Calculated properties

We ran vdW-DF-C09 on TaVIr<sub>2</sub> [P4/mmm, tetragonal] ((2,2) superlattice) (remark: doubtful: it includes the strain energy of another functional's geometry) and found that its ΔE<sub>f</sub> is -0.55 eV per atom.
We ran DFT (PBEsol) on Zr<sub>4</sub>In<sub>2</sub>AlGa [Cmmm, orthorhombic] ((2,2) superlattice) and found that its ΔE<sub>f</sub> is -0.42 eV per atom.
We ran DFT (PBEsol) on Ca6SnGeO2 [P4/mmm] (1 + 1 superlattice) and found that its ΔE<sub>f</sub> is -1.65 eV per atom.
When RhAuCd<sub>2</sub>In<sub>2</sub> [P4/mmm, tetragonal] ((4,4) superlattice) is calculated with hybrid DFT (HSE06), the ΔE<sub>f</sub> is -0.25 eV per atom.
When Zn2SSe [I-42d] is calculated with DFT (r2SCAN), the ΔE<sub>f</sub> is -0.91 eV per atom.
We ran WC on CrCu<sub>2</sub>In [Fm-3m, cubic] and found that its ΔE<sub>f</sub> is 0.19 eV per atom.
When YCoFeSi<sub>2</sub> [I-4m2, tetragonal] is calculated with hybrid DFT (HSE06) (remark: doubtful: it includes the strain energy of another functional's geometry), the ΔE<sub>f</sub> is -0.48 eV per atom.
We ran DFT (PBEsol) on VCrPt2 [P4/mmm] (2 + 2 superlattice) and found that its ΔE<sub>f</sub> is -0.34 eV per atom.
Experiment gives Cu3AsSe4 (I-42m) a formation enthalpy of -146.3 kJ/mol (powder, 298 K, EMF). When Cu<sub>3</sub>AsSe<sub>4</sub> [P-43m, cubic] is calculated with DFT (PBEsol), the ΔE<sub>f</sub> is -0.12 eV per atom.
When Hf<sub>2</sub>RhAu<sub>3</sub> [P4mm, tetragonal] is calculated with rMS-RPBEl, the ΔE<sub>f</sub> is -0.76 eV per atom.
When SrInSnH [P3m1, trigonal] is calculated with RPA@r²SCAN, the ΔE<sub>f</sub> is -0.42 eV per atom.
We ran hybrid DFT (HSE06) on A15 Nb<sub>3</sub>Te and found that its ΔE<sub>f</sub> is -0.32 eV per atom.
We ran DFT (PBEsol) on ScInO<sub>3</sub> [R3c, rhombohedral] and found that its ΔE<sub>f</sub> is -2.60 eV per atom.
When BeAlGaTe<sub>4</sub> [P1, triclinic] ((2,2) superlattice) is calculated with DFT (r2SCAN), the ΔE<sub>f</sub> is -0.48 eV per atom.
When Ti<sub>8</sub>VMo [P4/n, tetragonal] ((2,2) superlattice) is calculated with PET-MAD-S 1.6 (machine-learned potential), the ΔE<sub>f</sub> is 0.02 eV per atom.
We ran hybrid DFT (HSE06) on W2C3 [Cmcm] and found that its ΔE<sub>f</sub> is 0.95 eV per atom.
When NiPtSi [P4/nmm, tetragonal] is calculated with DFT (PBEsol), the ΔE<sub>f</sub> is -0.71 eV per atom.
We ran hybrid DFT (HSE06) on BaZnSbF [P4/nmm] (remark: doubtful: it includes the strain energy of another functional's geometry) and found that its ΔE<sub>f</sub> is -1.95 eV per atom.
When CdGeP2 (I-42d) is measured, the formation enthalpy is -97.2 kJ/mol. We ran AM05 on CdGeP2 [R3m] (remark: doubtful: it includes the strain energy of another functional's geometry) and found that its ΔE<sub>f</sub> is 0.07 eV per atom.
We ran DFT (PBEsol) on TiGaRuIr [P3m1, trigonal] ((3,3) superlattice) and found that its ΔE<sub>f</sub> is -0.70 eV per atom.
We ran hybrid DFT (HSE06) on U<sub>2</sub>SbAsSe<sub>2</sub> [P-4m2, tetragonal] ((1,1) superlattice) (remark: doubtful: it includes the strain energy of another functional's geometry) and found that its ΔE<sub>f</sub> is -1.38 eV per atom.
We ran DFT (r2SCAN) on TiVB2 [Pmc21] (1 + 1 superlattice) and found that its ΔE<sub>f</sub> is -0.89 eV per atom.
When beta-RbCuC<sub>2</sub> is calculated with PBEsol+D3, the ΔE<sub>f</sub> is 0.43 eV per atom.
When Ti<sub>2</sub>Co<sub>4</sub>IrPt [P4/mmm, tetragonal] ((1,1) superlattice) is calculated with RPA@PBEsol (remark: doubtful: it includes the strain energy of another functional's geometry), the ΔE<sub>f</sub> is -0.40 eV per atom.
When Hf<sub>4</sub>AgHgN<sub>2</sub> [P-3m1, trigonal] ((2,2) superlattice) is calculated with DFT (LDA), the ΔE<sub>f</sub> is -1.41 eV per atom.
We ran DFT (LDA) on LaAg<sub>2</sub>Al<sub>2</sub> [I4/mmm, tetragonal] (remark: doubtful: it includes the strain energy of another functional's geometry) and found that its ΔE<sub>f</sub> is -0.37 eV per atom.
When Nb3TaTiMo2 [R-3m] (2 + 2 superlattice) is calculated with DFT (r2SCAN), the ΔE<sub>f</sub> is -0.08 eV per atom.
We ran DFT (PBEsol) on CdRu2P [Cmcm] and found that its ΔE<sub>f</sub> is -0.29 eV per atom.
When LaYAl<sub>2</sub>O<sub>6</sub> [P4/mmm, tetragonal] ((1,1) superlattice) is calculated with RPA@r²SCAN, the ΔE<sub>f</sub> is -3.60 eV per atom.
When ZrTaSiGe<sub>3</sub> [Pmm2, orthorhombic] ((1,1) superlattice) is calculated with DFT (PBEsol), the ΔE<sub>f</sub> is -0.38 eV per atom.
We ran MACE-MPA-0 (machine-learned potential) on CoInSn [P4/nbm, tetragonal] ((2,2) superlattice) and found that its ΔE<sub>f</sub> is -0.04 eV per atom.
We ran hybrid DFT (HSE06) on AlGaSSe<sub>2</sub> [Imm2, orthorhombic] ((1,1) superlattice) and found that its ΔE<sub>f</sub> is -0.87 eV per atom.